* Hg2BiCl [R3m], under 1 GPa: PET-OMat-S (machine-learned potential) average volume per atom 37 Å³ per atom
* InAlP2 [R3m], +2% (0001) biaxial strain: PBE average volume per atom 24 Å³ per atom
* HfNi4Sn [F-43m], -2% biaxial strain in the (001) plane: PET-OMAD-S (machine-learned potential) average volume per atom 13 Å³ per atom
* Ta2W3N5 [Cm], +1.5% (010) biaxial strain: MACE-MPA-0 (machine-learned potential) average volume per atom 10 Å³ per atom
* HgZnS2 [P63mc], P3m1 order with 50% unlike pairs: PBEsol average volume per atom 22 Å³ per atom
* GaAl3P3As [R3m], +1% uniaxial strain along [0001]: MACE-MPA-0+D3(BJ) (machine-learned potential) average volume per atom 21 Å³ per atom
* MoTi3Nb2N6 [P4/mmm]: PET-OMat-S (machine-learned potential) average volume per atom 10 Å³ per atom
* beta-manganese(II) pyrovanadate, +1% (100) biaxial strain: r²SCAN average volume per atom 13 Å³ per atom; vs measured: unstrained Mn2V2O7 (C2/m): volume = 12.85 Å³/atom (diffraction)
* C54 TiSi2 [Fddd]: r²SCAN average volume per atom 14 Å³ per atom; vs measured: volume = 14.14 Å³/atom (diffraction)
* rock-salt SrSe [Fm-3m]: r²SCAN average volume per atom 31 Å³ per atom; vs measured: volume = 30.23 Å³/atom (diffraction)
* NbSiC2 [P3m1]: PBEsol average volume per atom 12 Å³ per atom
* InGa2ScN4 [P3m1], -1% strain applied along the [0001] axis: CHGNet 0.3.0 (machine-learned potential) average volume per atom 13 Å³ per atom
* lanthanum pentaphosphide [P21/m], -0.75% (001) biaxial strain: PBEsol (remark: doubtful: this method may have relaxed the cell to another structure than the given one) average volume per atom 20 Å³ per atom
* MnVO4 [Imma]: PBE+U average volume per atom 11 Å³ per atom
* Si2As2O [Cmc21]: PBEsol average volume per atom 20 Å³ per atom
* CoAl7 [Pmmm], +1% (001) biaxial strain: MEAM (force field) average volume per atom 15 Å³ per atom
* cubic scandium(III) nitride: r2SCAN+rVV10 average volume per atom 11 Å³ per atom; vs measured: volume = 11.46 Å³/atom (diffraction)
* Ba2BiTaO6 [P4/mmm]: PBEsol average volume per atom 16 Å³ per atom
* Cr2Tl [I4/mmm], -3% (001) biaxial strain: PBE average volume per atom 15 Å³ per atom
* Sc2SeTe2 [P-6m2], +2% (0001) biaxial strain: PBE average volume per atom 32 Å³ per atom
* zincblende magnesium telluride: PBEsol average volume per atom 33 Å³ per atom; vs measured: MgTe (P63mc): volume = 33.00 Å³/atom (diffraction)
* InGa3Te4 [P3m1]: PBE+D3(BJ) average volume per atom 31 Å³ per atom
* PtNi2Si6 [I4/mmm], under 4.5 GPa: PET-OMAD-S (machine-learned potential) average volume per atom 14 Å³ per atom
* Pb2ZrTaO6 [P4/mmm]: PBE average volume per atom 14 Å³ per atom
* K2NaCl3 [P-3m1], +0.75% (0001) biaxial strain: MACE-MPA-0 (machine-learned potential) average volume per atom 30 Å³ per atom
* LuFe6Ge3Si3 [P-6m2], +0.8% uniaxial strain along [0001]: SevenNet-l3i5 (machine-learned potential) average volume per atom 13 Å³ per atom
* In3Ga2Sb3As2 [Imm2]: PBE average volume per atom 31 Å³ per atom
* Zn2SbAsO7 [C2/m]: SevenNet-l3i5 (machine-learned potential) average volume per atom 13 Å³ per atom
* wurtzite boron nitride: RPBE average volume per atom 6 Å³ per atom; vs measured: BN (F-43m): volume = 5.91 Å³/atom (diffraction)
* CrWCuGa [P4mm], at 12 GPa: CHGNet 0.3.0 (machine-learned potential) average volume per atom 13 Å³ per atom
* ZrVSi2 [R-3m]: PET-MAD-S 1.6 (machine-learned potential) (remark: doubtful: it relaxed to a cell whose proportions differ from the given one's by over 8%) average volume per atom 17 Å³ per atom
* cadmium dichloride [R-3m]: LDA average volume per atom 23 Å³ per atom; vs measured: volume = 24.94 Å³/atom (diffraction)